Simulation summary

r2SCAN gives tetragonal potassium tungsten oxide (K$_4$WO$_5$) [I4, no. 79] (+2% biaxial strain in the (110) plane) a strain energy per atom of 1.561 meV per atom and a ⟨σ$_∥$⟩ (tension positive) of 0.643 GPa.

RPA@r2SCAN gives rhombohedral CsNaInBi intermetallic [R3m, no. 160] (remark: doubtful: it includes the strain energy of another functional's geometry) a heat of formation of -0.3 eV per atom.

PBEsol gives rhombohedral indium oxide (In$_3$O) [R-3c, no. 167] a volume of 20 Å³ per atom.

r2SCAN gives triclinic barium strontium gallium oxide (BaSrGa$_4$O$_8$) [P1, no. 1] (on the lattice of BaSrAl4O8) an electron effective mass of 0.37 mₑ.

PBEsol gives orthorhombic Fe$_5$In intermetallic [Cmmm, no. 65] a heat of formation of 0.2 eV per atom.

PBEsol predicts that orthorhombic In$_5$P$_2$Sb$_3$ [Imm2, no. 44] (on the lattice of In5As2Sb3) has a calculated E$_g$ of 0.0 eV.

r2SCAN+SOC gives VIn4 [Im-3m] a net magnetization of 0.2 μB per atom.

r2SCAN gives rhombohedral Ti$_2$Si$_5$C$_7$ [R3m, no. 160] (-2.25% biaxial strain in the (0001) plane) a length of lattice vector a of 3.071 Å, a length of lattice vector c of 55.09 Å, a density ρ of 3.546 g/cm^3, a mean nearest-neighbor separation of 1.886 Å, a shortest Ti nearest-neighbour distance of 1.957 Å and a distance from titanium to the furthest atom in its first coordination sphere of 2.084 Å.

r2SCAN-L gives trigonal ScAuP$_2$Se$_6$ [P-31c, no. 163] an electron effective mass of 0.32 mₑ.

r2SCAN gives tetragonal erbium silver sulfide (ErAgS$_2$) [I4$_1$md, no. 109] a near-Fermi-level density of states (DOS, window half-width ≈ 0.2 eV) of 1.158 states/eV per atom, a spin polarization near the Fermi level of -93.80 % and a highest spin moment of any atom of 2.890 μB.

v2-sregTM gives ScAg2O4 [I41/a] (+1.5% uniaxial strain along [001], other dimensions held) (remark: doubtful: the average over energy may be far from the value at the Fermi level itself, and can even change the other way) a near-Fermi-level density of states (DOS, window half-width ≈ 0.4 eV) of 0.518 states/eV per atom.

PET-OMat-S (machine-learned potential) predicts that monoclinic Sc$_2$Si$_3$Ge [Pm, no. 6] has a heat of formation of -0.5 eV per atom.

HSE06 predicts that Co3AgAl4 [P3m1] (on the lattice of Co3CuAl4) has a calculated E$_g$ of 0.0 eV.

r2SCAN+D4 predicts that triclinic C$_5$H$_3$ClN$_2$O$_2$ [P1, no. 1] (at 2 GPa) has a volume of 10 Å³ per atom. Experiment gives C5H3ClN2O2 (P1) at ambient pressure a volume of 11.50 Å³/atom (100 K, diffraction).

LDA gives AgF2H [R-3m] (+2% biaxial strain in the (0001) plane, other dimensions held) a calculated E$_g$ of 1.3 eV.

LDA predicts that monoclinic Sn$_4$AtI$_7$ [Cm, no. 8] has an electron effective mass of 0.26 mₑ.

r2SCAN predicts that Ti2W5 [C2/m] (-1.6% uniaxial strain along [010]) has a length of lattice vector a of 10.07 Å, a b of 3.123 Å, a length of lattice vector c of 7.150 Å, a density ρ of 15.14 g/cm^3, a mean nearest-neighbor separation of 2.705 Å and a shortest Ti nearest-neighbour distance of 2.736 Å.

r2SCAN predicts that rhombohedral Al$_3$Ga$_4$P$_6$As [R3m, no. 160] has a calculated minimum direct band gap of 1.821 eV.

PBEsol predicts that tetragonal copper gallium diselenide [P4$_2$/m, no. 84] has a heat of formation of -0.3 eV per atom. Measurements on CuGaSe2 (I-42d) find a formation enthalpy of -316.6 kJ/mol.

PET-OMat-S (machine-learned potential) gives Rb4HfS4 [I-42m] (at 4 GPa) a volume of 34 Å³ per atom.

WC predicts that tetragonal CaAu$_4$Hg$_2$ intermetallic [I4/mmm, no. 139] (remark: doubtful: it includes the strain energy of another functional's geometry) has a heat of formation of -0.4 eV per atom.

MACE-MPA-0 (machine-learned potential) predicts that tetragonal Ni$_4$Cu$_3$Zn intermetallic [I4/mmm, no. 139] has a Hill shear modulus of 37.21 GPa, a VRH-averaged elastic modulus E of 103.3 GPa, an elastic stiffness constant C$_{11}$ of 277.7 GPa, an elastic stiffness constant C$_{12}$ of 34.49 GPa, an elastic stiffness constant C$_{13}$ of 148.8 GPa and an elastic stiffness constant C$_{33}$ of 163.4 GPa.

MS-PBEl gives triclinic CaEuMg$_4$Cu$_4$ intermetallic [P-1, no. 2] a calculated E$_g$ of 0.0 eV.

LDA predicts that tetragonal Ti$_4$NiAg intermetallic [P4/mmm, no. 123] (remark: doubtful: it includes the strain energy of another functional's geometry) has a heat of formation of -0.2 eV per atom.

PBEsol predicts that trigonal lutetium copper cadmium arsenide (LuCuCdAs$_2$) [P3m1, no. 156] (remark: doubtful: the gap is so narrow that the bands may be crossed or inverted) has a calculated E$_g$ of 0.1 eV.

LAK predicts that tetragonal cesium tantalum niobium nitride (Cs$_4$TaNb$_3$N$_8$) [P-4, no. 81] has an electron effective mass of 0.44 mₑ.

PBEsol predicts that tetragonal calcium iridium arsenide (Ca$_2$Ir$_3$As$_4$) [P4mm, no. 99] (+1.5% uniaxial strain along [001]) has a volume of 19 Å³ per atom.

LDA gives orthorhombic tin aluminum oxide (SnAl$_2$O$_4$) [Cmcm, no. 63] (remark: doubtful) a hole effective mass m$_h$* harmonically averaged over directions of 0.616 mₑ.

r2SCAN predicts that tetragonal beryllium cadmium sulfide (BeCd$_4$S$_5$) [I-4, no. 82] (+2.25% biaxial strain in the (001) plane, other dimensions held) has an electron effective mass of 0.18 mₑ.

rVV10 gives C12H12S4 [C2/m] (at 4.5 GPa) a calculated E$_g$ of 1.6 eV.

PET-OMat-S (machine-learned potential) gives trigonal TiW$_3$Co$_8$ intermetallic [P3m1, no. 156] a bulk modulus K of 217 GPa.

LAK predicts that rhombohedral VCr$_4$Mo$_2$ intermetallic [R-3m, no. 166] has a calculated E$_g$ of 0.0 eV.